Simulation summary

| Compound | Symmetry | System | Functional | Remark | Result | measured |
|---|---|---|---|---|---|---|
| rock salt indium mononitride | - | - | PET-OMAD-S (machine-learned potential) | without LO-TO splitting | highest optical phonon frequency at Γ 296 cm^-1 | InN (F-43m): highest zone-centre phonon 457 cm⁻¹ (film, Raman scattering) |
| cubic anhydrous calcium sulfate | F4̄3m | +1% uniaxial strain along [111] | PET-MAD-S 1.6 (machine-learned potential) | - | mean atomic volume 25.4 Å³/atom | unstrained CaSO4 (Cmcm): volume 12.73 Å³/atom (diffraction) |
| zinc blende SnGe | - | - | GFN1-xTB (tight binding) | - | total-energy difference E − E_R3̄m -68.19 meV/atom | - |
| TiSi2O6 | C2 | - | HSEsol | - | theoretical electronic band gap 6.07 eV | - |
| trigonal SnSi₅C₃Ge₃ | P3m1 | - | DFT-r2SCAN | doubtful: it includes the strain energy of another functional's geometry | ΔE_f 0.34 eV/atom | - |
| orthorhombic titanium(IV) oxide | Pnma | - | GFN1-xTB (tight binding) | doubtful: it relaxed to a cell whose proportions differ from the given one's by over 8% | mean atomic volume 14.8 Å³/atom | TiO2 (P42/mnm): volume 10.39 Å³/atom (300 K, diffraction) |
| cubic perovskite rubidium niobate | - | - | DFT (LDA) | - | theoretical smallest direct gap 1.974 eV | - |
| hexagonal boron nitride | P6₃/mmc | started as NiAs type | rev-vdW-DF2 | - | E − E_WZ 1751 meV/atom | - |